Computed values

Compound  Space group  Case  Method  Remark  Result  expt.
lanthanum dihydride (LaH2)  No. 136  -  PET-OMat-S (machine-learned potential)  -  atomic volume 16.6 Å3/atom  LaH2 (Fm-3m): volume 15.17 Å³/atom (diffraction)
Ta6CAsN4  No. 6  ε_[100] = +1%, uniaxial  PBE  -  near-Fermi-level density of states (DOS, window half-width ≈ 0.4 eV) 0.210 states/eV per atom; strain energy Es 0.957 meV per atom; uniaxial normal stress (compression negative) 2.478 GPa  -
trigonal tellurium  -  -  revPBE  -  atomic volume 36.6 Å3/atom  volume 33.77 Å³/atom (diffraction)
Ni2Cu3  No. 166  under uniaxial strain of +3% in the [0001] direction, other dimensions fixed  PBEsol  doubtful  net magnetization 0.05 μB per atom  -
eta2-AlCu  No. 12  ε_[001] = +3%, uniaxial  PBE  -  atomic volume 14.5 Å3/atom  unstrained AlCu (C2/m): volume 14.03 Å³/atom (diffraction)
BiAlO3  No. 74  -  PBEsol  -  formation energy from the elements -2.20 eV per atom  -
ordered Hf0.75Zr0.25Se2  No. 115  -  MACE-MPA-0 (machine-learned potential)  -  formation energy from the elements -1.01 eV per atom  -
ordered Ge2.5Si0.5N4  No. 166  -  MACE-MPA-0 (machine-learned potential)  -  VRH shear modulus G 160.3 GPa; aggregate Young's modulus Y (VRH) 381.8 GPa; second-order elastic constant C11 445.8 GPa; second-order elastic constant C12 94.60 GPa; second-order elastic constant C13 72.12 GPa; second-order elastic constant C33 485.9 GPa  -
BeCdSi2P4  No. 82  at 12 GPa  PET-OMat-S (machine-learned potential)  -  atomic volume 17.1 Å3/atom  -
ordered In0.75Ga0.25N  No. 156  (10-10) biaxial strain, ε = +3.6%  PBE  -  strain energy Es 27.17 meV per atom; direction-averaged in-plane stress σip (positive for tension) 7.848 GPa  -
Cu2ZnSiO4  P-3m1  -  PBE  -  net magnetization 0.04 μB per atom  -
matlockite-type SrFCl  No. 129  -  GW (G₀W₀@PBE)  -  theoretical direct gap Eg,dir 8.669 eV  -
MoVS4  P-6m2  +1.5% biaxial strain in the (0001) plane  rev-vdW-DF2  -  atomic volume 17.8 Å3/atom  -
V2MnCoBi2  No. 160  same cell size and shape as V2MnCoSb2  MACE-MPA-0 (machine-learned potential)  -  second-order elastic constant C11 206.7 GPa; second-order elastic constant C12 171.4 GPa; second-order elastic constant C13 169.1 GPa; second-order elastic constant C33 166.2 GPa; second-order elastic constant C44 49.12 GPa  -
Au3PS3  No. 161  -  MS2  -  theoretical direct gap Eg,dir 2.152 eV  -
ordered CdS0.5Se0.5  No. 5  -  LDA  -  relative energy vs. I212121 ordering 0.711 meV per atom  -
PdCd3  No. 221  ε_[001] = +3%, uniaxial  PET-OMAD-S (machine-learned potential)  without LO-TO splitting  ω_max(Γ) 163 cm⁻¹  -
Zn2SnGeO6  R3  +1.5% biaxial strain in the (10-10) plane, other dimensions held  MACE-MPA-0+D3(BJ) (machine-learned potential)  -  strain energy Es 6.179 meV per atom; direction-averaged in-plane stress σip (positive for tension) 6.005 GPa  -
Th2SbO2I  No. 99  same cell size and shape as Th2AsO2I  PBEsol  -  theoretical energy gap 0.00 eV  -
InAlPSb  Pmm2  +1.5% biaxial strain in the (010) plane, other dimensions held  HSE06  -  theoretical energy gap 0.78 eV  -
AlBNP  P-6m2  on the lattice of AlBNAs  HSE06  -  theoretical direct gap Eg,dir 0.862 eV  -
ordered Zr0.25Ti0.75O2  No. 65  sheared by +3% between the [100] and [010] axes  PBE  -  electron effective mass 0.94 m_e  -
Ga4SbAs3  P-43m  -  PBE+D3(BJ)  doubtful: it includes the strain energy of another functional's geometry  formation energy from the elements -0.22 eV per atom  -
MoSSe  No. 187  (0001) biaxial strain, ε = -2.4%  PBE+D3(BJ)  -  lattice parameter a 3.133 Å; lattice constant c 12.51 Å; crystal density 6.461 g/cm^3; mean nearest-neighbour distance 2.450 Å; shortest Mo–neighbor distance in the first coordination shell 2.396 Å; longest Mo bond length in the first coordination shell 2.503 Å  -